sanmartinite (zinc tungstate), lattice parameters set to MnWO4 values; SCAN; calculated E_g (direct): 3.167 eV
Ti3WCu2 in P4/mmm, tetragonal; PBEsol; bulk modulus B: 156 GPa
W2Ru in P-3m1, trigonal; PBEsol; bulk modulus B: 314 GPa
NiGaGe2O6 in R3, rhombohedral; r2SCAN; mean atomic volume: 10.1 Å³ per atom
Ga7P6Sb in Cm, monoclinic; r2SCAN (remark: doubtful); hole effective mass m_h* harmonically averaged over directions: 0.306 mₑ
K2NaZnF6 in I4/m; WC (remark: doubtful: the average over energy may be far from the value at the Fermi level itself, and can even change the other way); density of electronic states g(E) within roughly 0.2 eV on either side of the Fermi level: 0.954 states/eV per atom
Fe2Ru5Si in Pbam, orthorhombic; MACE-MPA-0 (machine-learned potential) (remark: not the ground state); formation energy per atom: -0.07 eV per atom
MgFeIr2 in Fm-3m, cubic; LDA; density of electronic states g(E) within roughly 0.2 eV on either side of the Fermi level: 0.593 states/eV per atom; average v_F: 3.617 10⁵ m/s; spin polarisation near the Fermi level: 60.19 %; largest local spin magnetic moment μ_spin: 2.976 μB
FeCoPd4Cu10 in C2/m; HSE06; density of electronic states g(E) within roughly 0.4 eV on either side of the Fermi level: 0.268 states/eV per atom; spin polarisation near the Fermi level: -14.86 %; largest local spin magnetic moment μ_spin: 3.340 μB
Pb3Be3S2Se4 in Cm, monoclinic, under uniaxial strain of +1.5% in the [010] direction, other dimensions fixed; r2SCAN; calculated electronic band gap: 1.35 eV
CoPd5 in Cmmm, orthorhombic, uud state; LDA (remark: doubtful); total energy relative to the calculation initialised with parallel magnetic moments: 117.4 meV per Co atom
hexagonal dichromium nitride; rMS-RPBEl; mean atomic volume: 9.6 Å³ per atom [measured: volume 9.97 Å³/atom (diffraction)]
ScPb2TaO6 in P4/mbm; r2SCAN; mean atomic volume: 13.4 Å³ per atom
Ru7Pt in P4/mmm, tetragonal; PBEsol; D_calc: 13.84 g/cm3; mean NN distance: 2.662 Å; unit cell dimension a: 3.781 Å; c lattice constant: 7.578 Å; mean first-shell distance at the Ru site: 2.781 Å
ordered Mg0.25Zn0.75Se in P3m1, trigonal; PET-OMat-S (machine-learned potential) (remark: without LO-TO splitting); highest phonon wavenumber at q = 0 (without LO–TO splitting): 307 cm⁻¹
BaTa2Sb2O11 in Cm, monoclinic, lattice parameters set to SrTa2Sb2O11 values; HSE06; calculated E_g (direct): 3.850 eV
Nb2Ni in I4/mcm, tetragonal; PET-OMat-S (machine-learned potential); mean atomic volume: 15.8 Å³ per atom
C20H16Br2 in P-1, triclinic, under 3 GPa pressure; r²SCANh; calculated electronic band gap: 3.83 eV
Li3CrO3H3 in R3, rhombohedral, lattice parameters set to Li3MoO3H3 values; HSE06; calculated E_g (direct): 3.240 eV; hole effective mass m_h* harmonically averaged over directions: 3.300 mₑ
ordered Cu2ZnSi0.5Ge0.5Se2Te2 in Amm2, orthorhombic; r2SCAN; mean atomic volume: 24.1 Å³ per atom
alpha-tellurium dioxide, +3% biaxial strain parallel to (001), zero out-of-plane strain; r2SCAN; hole effective mass m_h* harmonically averaged over directions: 3.235 mₑ; median optical excitation energy: 6.396 eV; strain energy: 6.310 meV atom⁻¹; average in-plane stress (σ_xx + σ_yy)/2 (tensile > 0): 2.398 GPa
TlUF6 in R-3; PBEsol; elastic constant C44: 4.04 GPa; largest local spin magnetic moment μ_spin: 0.838 μB; Poisson's ratio (Voigt–Reuss–Hill average): 0.287
Cs3RhCl6 in R-3, rhombohedral; PET-MAD-S 1.6 (machine-learned potential); formation energy per atom: -1.74 eV per atom
TiMn2Fe5 in I4/mmm; PBEsol (remark: doubtful); unit cell dimension a: 3.469 Å; c lattice constant: 14.54 Å; D_calc: 8.295 g/cm3; mean NN distance: 2.410 Å; minimum first-shell coordination distance d_min of Ti: 2.453 Å; longest Ti–neighbour distance in the first coordination sphere: 2.607 Å